Calculated properties

Q: What does vdW-DF-C09 give for a sheet of InVSe4 (Pmn21) (2 layers) (remark: doubtful)?
A: The WF is 5.46 eV.

Q: What does PBE+D3(BJ) give for a sheet of Sn3S4Se2 (Cm) (2 layers)?
A: The average nearest-neighbour interatomic distance is 2.614 Å, the thickness between the outermost atoms is 9.033 Å and the mean interlayer spacing ⟨d⟩ is 5.908 Å.

Task: estimate the PBE result for a thin film exposing the (111) face of PtNi3 (thickness t ≈ 8 Å).
Answer: magnetic moment 0.66 Bohr magnetons per atom

Q: What does PW91 give for a neutral As vacancy (site 2 of 2) in Na2LiGaAs2 (Cmce) (24-atom cell, from the pure elements) (remark: doubtful: it includes the strain energy of another functional's geometry)?
A: The formation energy E_f is 2.29 eV.

Task: estimate the PBE result for a 2D slab of MoSeTe (P6_3mc, hexagonal) (2L) (remark: doubtful).
Answer: ionisation energy 5.51 eV

Task: estimate the PBEsol result for the (100) surface of CaPd2Ge2 (I4/mmm, tetragonal) (4.3 Å slab).
Answer: WF 4.09 eV

Q: What does r2SCAN give for the (010) surface of SnSi2 (Imm2) (18.6 Å film, hydrogen-capped)?
A: The EA is 3.89 eV.

Q: What does PBEsol give for rhombohedral GeSe (R3m, rhombohedral)?
A: The unit-cell edge length a is 3.916 Å, the unit cell dimension c is 9.816 Å, the D_calc is 5.792 g cm⁻³, the average nearest-neighbour interatomic distance is 2.670 Å and the closest atom–atom distance is 2.670 Å.
In experiments on it, c = 10.01 Å (powder XRD). In experiments on GeSe (orthorhombic, Pnma), the density is 5.52 g/cm³.

Task: estimate the PBEsol result for Ga3FeO6 (R3, rhombohedral) (remark: doubtful).
Answer: ΔH_mix relative to Fe2O3 (R-3c) and Ga2O3 (R-3c) 52.58 meV atom⁻¹

Task: estimate the PET-MAD-S 1.6 (machine-learned potential) result for the (110) surface of NaBi (P4/mmm) (4.8 Å film).
Answer: specific surface energy 0.23 J/m²

Q: What does PBEsol give for ZnCd3S3Se (Cm)?
A: The mean nearest-neighbour (NN) distance of zinc for a coordination number of 4 is 2.394 Å and the mean nearest-neighbour (NN) distance of cadmium for a coordination number of 4 is 2.543 Å.

Q: What does LDA give for a 2D slab of ZnPS3 (C2/m, monoclinic) (3L)?
A: The theoretical lowest direct bandgap is 2.238 eV.

Q: What does PBEsol give for MnRh2O4 (Fd-3m, cubic)?
A: The largest local magnetic moment (spin contribution) is 4.161 μB.

Task: estimate the HSE06 result for the (11-20) surface of MnZnS2 (P3m1) (7.7 Å film) (remark: not the ground state).
Answer: magnetic moment 1.25 Bohr magnetons per atom

Task: estimate the PBEsol result for Cu3Zn2Pd (P-3m1, trigonal).
Answer: electronic density of states near the Fermi level (within about 0.4 eV) 0.314 states/eV per atom, shear modulus (VRH average) 32.79 GPa, E_Hill 91.70 GPa, maximum phonon frequency at Γ (simulation cell) 238.7 cm-1, free-carrier plasma energy averaged over all directions 7.856 eV and free-carrier plasma energy in the ab plane 8.313 eV

Q: What does LDA give for the (10-10) surface of TiSe (P63/mmc) (11.6 Å film)?
A: The electronic density of states near the Fermi level (within about 0.2 eV) is 0.924 states/eV per atom.

Q: What does r2SCAN+D3(BJ) give for InGaPAs (R3m, rhombohedral)?
A: The volume per atom is 23.9 Å3/atom.

Q: What does PET-OMat-S (machine-learned potential) give for Ag3CuSn2 (Immm, orthorhombic)?
A: The min. optical phonon freq. at Γ (imag. as negative) is 55.34 cm-1.

Q: What does SevenNet-l3i5+D3(BJ) (machine-learned potential) give for the (001) surface of InNbO4 (P2/c) (5.2 Å film)?
A: The specific surface energy is 1.27 J/m².

Task: estimate the PBE result for the point defect Li_i^{0} in Ga2PSb (P-4m2, tetragonal) (32-atom cell, μ_i = μ_i(pure element)).
Answer: formation energy E_f -0.12 eV

Q: What does WC give for the point defect As_P (next to 4 In) in In4AlP5 (I-4, tetragonal) (on 1 of 15 sublattice sites)?
A: The theoretical largest energy gap near the Fermi level is 1.146 eV and the theoretical ε(lowest unoccupied) − ε(highest occupied) is 1.146 eV.
Measurements on Al0.2In0.8P (P63mc) find a band gap of 1.8 eV (nanostructure, 300 K, broad cathodoluminescence peak assigned to the shell).

Q: What does PET-OMat-S (machine-learned potential) give for Cs2ZnCl4 (P21/m)?
A: The incompressibility is 6 GPa.

Q: What does SevenNet-l3i5 (machine-learned potential) give for Ga substituting for Ge (site 3 of 5) in Ge5Si11 (Pm) (1 in 10)?
A: The ΔE_sub is 0.13 eV.

Q: What does PBE+D3 give for the (001) surface of PbGe5 (C2/m, monoclinic) (9.8 Å slab)?
A: The WF is 4.17 eV.